Calculated properties

Crystal; Symmetry; Theory; Remark; Result; measured
magnesite (MgCO3); R-3c; r2SCAN0; -; "modulus of elasticity in shear (isotropic) 75.6 GPa; E (polycrystalline average) 188 GPa; aggregate Poisson's ratio 0.245; elastic stiffness coefficient c11 282 GPa; elastic stiffness coefficient c12 80.4 GPa; elastic stiffness coefficient c13 63.3 GPa"; shear modulus 67.93 GPa (calcite type, 298 K, Hill average from measured single-crystal stiffnesses, ultrasonic pulse), Young's modulus 169.7 GPa (magnesite), Poisson's ratio 0.25, C11 259 GPa (magnesite, 298 K), C12 76 GPa (Brillouin scattering), C13 58.8 GPa (magnesite)
PbF2; Fm-3m; PET-OMAD, harmonic, on a structure that the potential relaxed and DFT didn't; without LO-TO splitting; highest phonon wavenumber at q = 0 (without LO–TO splitting) 239 cm^-1; highest zone-centre phonon 257 cm⁻¹ (300 K, Raman scattering)